compound & space group & case & functional & result & measured \\
\hline
Al$_{2}$NP & #187 & - & PBE+D3(BJ) & density 2.136 g/cm³; average nearest-neighbor distance 2.080 angstrom; unit-cell edge length a 3.604 angstrom; lattice parameter c 6.840 angstrom; mean distance d$_{avg}$ of the 3 nearest atoms from the Al site 2.080 angstrom & - \\
thortveitite-type Mg2As2O7 & C2/m & - & GGA-PBEsol & density 3.944 g/cm³; average nearest-neighbor distance 1.766 angstrom; unit-cell edge length a 6.476 angstrom; lattice constant b 8.612 angstrom; lattice parameter c 4.801 angstrom; conventional unit cell angle β 102.5 deg & density 4.004 g/cm³ (thortveitite type, X-ray density), a = 6.567, b = 8.524, c = 4.739 Å (X-ray diffraction, on the paper's own axes) \\
Hf$_{2}$TaNbC$_{4}$ & #44 & - & GGA-PBE & density 11.91 g/cm³; average nearest-neighbor distance 2.259 angstrom; unit-cell edge length a 4.556 angstrom; lattice constant b 4.556 angstrom; lattice parameter c 18.24 angstrom & - \\
LaCo$_{2}$Ge$_{2}$ & #139 & - & GGA-PBEsol & density 8.098 g/cm³; average nearest-neighbor distance 2.491 angstrom; unit-cell edge length a 4.001 angstrom; lattice parameter c 10.30 angstrom; mean distance d$_{avg}$ of the 4 nearest atoms from the Co site 2.325 angstrom & a = 4.11, c = 10.26 Å (powder X-ray diffraction) \\
CoNiGe & #156 & - & GGA-PBE & density 8.957 g/cm³; average nearest-neighbor distance 2.389 angstrom; unit-cell edge length a 4.012 angstrom; lattice parameter c 5.060 angstrom; Co-site bond distance averaged over the first neighbor shell 2.579 angstrom & - \\
cubic SrVO$_{3}$ & - & +2.4% biaxial strain in the (110) plane & GGA-PBEsol & density 5.402 g/cm³; average nearest-neighbor distance 2.072 angstrom; shortest bond length from O to its first coordination sphere 1.917 angstrom; distance from oxygen to the furthest atom in its first coordination sphere 1.953 angstrom; lattice strain perpendicular to the (110) planes -1.498 % & - \\
NbMnSi & #189 & - & GGA-PBE & density 7.064 g/cm³; average nearest-neighbor distance 2.460 angstrom; unit-cell edge length a 6.421 angstrom; lattice parameter c 3.475 angstrom; mean distance d$_{avg}$ of the 4 nearest atoms from the Mn site 2.409 angstrom & a = 6.416, c = 3.553 Å (Fe2P type, 293 K) \\
ordered Al$_{0.125}$In$_{0.125}$Ga$_{0.75}$Sb & F-43m & ε$_{biax}$ = +2% in the (110) plane & r²SCAN & density 5.204 g/cm³; average nearest-neighbor distance 2.686 angstrom; shortest bond length from In to its first coordination sphere 2.790 angstrom; distance from indium to the furthest atom in its first coordination sphere 2.807 angstrom; lattice strain perpendicular to the (110) planes -1.025 % & - \\
Pb2Hg2SSe3 & Pm & - & GGA-PBE & density 7.475 g/cm³; average nearest-neighbor distance 2.734 angstrom; unit-cell edge length a 7.408 angstrom; lattice constant b 4.334 angstrom; lattice parameter c 7.504 angstrom; conventional unit cell angle β 90.12 deg & - \\
Li$_{2}$O & #225 & +1.2% biaxial strain in the (110) plane & GGA-PBEsol & density 2.020 g/cm³; average nearest-neighbor distance 1.987 angstrom; shortest bond length from O to its first coordination sphere 1.987 angstrom; distance from oxygen to the furthest atom in its first coordination sphere 2.009 angstrom; lattice strain perpendicular to the (110) planes -0.528 % & unstrained Li2O (Fm-3m): density 2.013 g/cm³ (298 K) \\
perovskite BaSnO$_{3}$ & - & +0.75% uniaxial strain along [110] & GGA-PBEsol & density 7.173 g/cm³; average nearest-neighbor distance 2.232 angstrom; shortest bond length from O to its first coordination sphere 2.058 angstrom; distance from oxygen to the furthest atom in its first coordination sphere 2.068 angstrom; mean lateral strain ε$_{lat}$ -0.173 % & unstrained BaSnO3 (cubic, Pm-3m): density 7.24 g/cm³ (298 K) \\
ScCu2AlO4 & P-3m1 & - & GGA-PBEsol & density 4.841 g/cm³; average nearest-neighbor distance 1.878 angstrom; unit-cell edge length a 3.028 angstrom; lattice parameter c 11.36 angstrom; mean distance d$_{avg}$ of the 6 nearest atoms from the Al site 1.973 angstrom & - \\
TaSi$_{5}$C$_{6}$ & #156 & - & r²SCAN & density 4.957 g/cm³; average nearest-neighbor distance 1.908 angstrom; unit-cell edge length a 3.119 angstrom; lattice parameter c 15.64 angstrom; mean distance d$_{avg}$ of the 4 nearest atoms from the Ta site 2.068 angstrom & - \\
B2 PdTi & #221 & - & GGA-PBE & density 8.004 g/cm³; average nearest-neighbor distance 2.750 angstrom; unit-cell edge length a 3.175 angstrom; mean distance d$_{avg}$ of the 8 nearest atoms from the Pd site 2.750 angstrom & a = 3.18 Å (diffraction) \\
CdNTe$_{3}$ & #12 & - & PBE+D3(BJ) & density 6.907 g/cm³; average nearest-neighbor distance 2.287 angstrom; unit-cell edge length a 6.405 angstrom; lattice constant b 11.75 angstrom; lattice parameter c 6.625 angstrom; conventional unit cell angle β 100.7 deg & - \\
AuHF2 & P4/mmm & - & GGA-PBE & density 6.234 g/cm³; average nearest-neighbor distance 1.932 angstrom; unit-cell edge length a 4.256 angstrom; lattice parameter c 3.471 angstrom; mean distance d$_{avg}$ of the 2 nearest atoms from the Au site 1.735 angstrom & - \\